K4Po3 (R-3m) was studied in r2SCAN+rVV10 (remark: without LO-TO splitting), where its highest phonon wavenumber at q = 0 (without LO–TO splitting) equals 123 cm^-1.
ThNI (P4/nmm) was studied in r2SCAN+rVV10 (remark: without LO-TO splitting), where its highest phonon wavenumber at q = 0 (without LO–TO splitting) equals 571 cm^-1.
Within DFT-r2SCAN, K3TaO4 (Pmn21) (remark: without LO-TO splitting) is found to have a highest phonon wavenumber at q = 0 (without LO–TO splitting) of 838 cm^-1.
CuZn(CN)3 (Ima2) was studied in DFT-r2SCAN (remark: without LO-TO splitting), where its highest phonon wavenumber at q = 0 (without LO–TO splitting) equals 2288 cm^-1.
Within DFT-r2SCAN, KNaTiO3 (C2/c) (remark: without LO-TO splitting) is found to have a highest phonon wavenumber at q = 0 (without LO–TO splitting) of 806 cm^-1.
Within DFT-HSE06, tetragonal BaO2 (remark: without LO-TO splitting) is found to have a highest phonon wavenumber at q = 0 (without LO–TO splitting) of 960 cm^-1. In the lab, it shows a highest zone-centre phonon of 843 cm⁻¹ (powder, Raman).
SbSeI (Pmn21) was studied in r2SCAN+rVV10 (remark: without LO-TO splitting), where its highest phonon wavenumber at q = 0 (without LO–TO splitting) equals 171 cm^-1. Experiment gives SbSeI (Pnma) a highest zone-centre phonon of 207 cm⁻¹ (film, Raman).
K2MoO4 (Pnma) was studied in DFT-r2SCAN (remark: without LO-TO splitting), where its highest phonon wavenumber at q = 0 (without LO–TO splitting) equals 919 cm^-1.
K2(ClF4)(HF2) (P21/c) was studied in DFT-HSE06 (remark: without LO-TO splitting), where its highest phonon wavenumber at q = 0 (without LO–TO splitting) equals 1455 cm^-1.
Nb9O21(PO4) (C2) was studied in DFT-r2SCAN (remark: without LO-TO splitting), where its highest phonon wavenumber at q = 0 (without LO–TO splitting) equals 1082 cm^-1.
K2Nb2Si3O12 (C2/c) was studied in DFT-r2SCAN (remark: without LO-TO splitting), where its highest phonon wavenumber at q = 0 (without LO–TO splitting) equals 1112 cm^-1.
KHgAu5S4 (P2/m) was studied in DFT-r2SCAN (remark: without LO-TO splitting), where its highest phonon wavenumber at q = 0 (without LO–TO splitting) equals 348 cm^-1.
Within r2SCAN+rVV10, LiBeF3 (Ama2) (remark: without LO-TO splitting) is found to have a highest phonon wavenumber at q = 0 (without LO–TO splitting) of 882 cm^-1.
Within r2SCAN+rVV10, alpha-BeSO4 (remark: without LO-TO splitting) is found to have a highest phonon wavenumber at q = 0 (without LO–TO splitting) of 1134 cm^-1.
Within DFT-r2SCAN, Y3O4Br (R-3m) (remark: without LO-TO splitting) is found to have a highest phonon wavenumber at q = 0 (without LO–TO splitting) of 658 cm^-1.
Within r2SCAN+rVV10, CsAgTe (P4/nmm) (remark: without LO-TO splitting) is found to have a highest phonon wavenumber at q = 0 (without LO–TO splitting) of 111 cm^-1.
KNaTi2O5 (Cm) was studied in r2SCAN+rVV10 (remark: without LO-TO splitting), where its highest phonon wavenumber at q = 0 (without LO–TO splitting) equals 898 cm^-1.
Within r2SCAN+rVV10, ordered Sr0.5Ca0.5I0.5Br1.5 (P21) (remark: without LO-TO splitting) is found to have a highest phonon wavenumber at q = 0 (without LO–TO splitting) of 193 cm^-1.
Within DFT-r2SCAN, LiCa2CuP2 (Pnma) (remark: without LO-TO splitting) is found to have a highest phonon wavenumber at q = 0 (without LO–TO splitting) of 496 cm^-1.
ZrBr4 (I4/mmm) was studied in r2SCAN+rVV10 (remark: without LO-TO splitting), where its highest phonon wavenumber at q = 0 (without LO–TO splitting) equals 266 cm^-1.
tetragonal PdS was studied in r2SCAN+rVV10 (remark: without LO-TO splitting), where its highest phonon wavenumber at q = 0 (without LO–TO splitting) equals 395 cm^-1. Experiment gives it a highest zone-centre phonon of 400.1 cm⁻¹ (tetragonal PdS, ceramic, 10 K, Raman scattering).
Within r2SCAN+rVV10, PbCl2-type SnCl2 (remark: without LO-TO splitting) is found to have a highest phonon wavenumber at q = 0 (without LO–TO splitting) of 254 cm^-1.
Within DFT-r2SCAN, CsMgF3 (Pm-3m) (remark: without LO-TO splitting) is found to have a highest phonon wavenumber at q = 0 (without LO–TO splitting) of 303 cm^-1.
Pb4HgTe5 (P3m1) was studied in r2SCAN+rVV10 (remark: without LO-TO splitting), where its highest phonon wavenumber at q = 0 (without LO–TO splitting) equals 155 cm^-1.
InGaTe5 (I-4) was studied in r2SCAN+rVV10 (remark: without LO-TO splitting), where its highest phonon wavenumber at q = 0 (without LO–TO splitting) equals 215 cm^-1.
Within DFT-r2SCAN, Sc2WO6 (P-31m) (remark: without LO-TO splitting) is found to have a highest phonon wavenumber at q = 0 (without LO–TO splitting) of 846 cm^-1.
PbGa2S4 (I4) was studied in r2SCAN+rVV10 (remark: without LO-TO splitting), where its highest phonon wavenumber at q = 0 (without LO–TO splitting) equals 401 cm^-1.
NaMgBO3 (C2/c) was studied in DFT-r2SCAN (remark: without LO-TO splitting), where its highest phonon wavenumber at q = 0 (without LO–TO splitting) equals 1268 cm^-1.
Within DFT-r2SCAN, K2Te3 (Pnma) (remark: without LO-TO splitting) is found to have a highest phonon wavenumber at q = 0 (without LO–TO splitting) of 158 cm^-1.
Within DFT-r2SCAN, Nd2Ti2O7 (I4/mmm) (remark: without LO-TO splitting) is found to have a highest phonon wavenumber at q = 0 (without LO–TO splitting) of 936 cm^-1.
Na13Mg4(CO3)8Cl5 (F23) was studied in DFT-r2SCAN (remark: without LO-TO splitting), where its highest phonon wavenumber at q = 0 (without LO–TO splitting) equals 1561 cm^-1.
Within DFT-r2SCAN, Ca2Ag2Sn2Te5 (P3m1) (remark: without LO-TO splitting) is found to have a highest phonon wavenumber at q = 0 (without LO–TO splitting) of 214 cm^-1.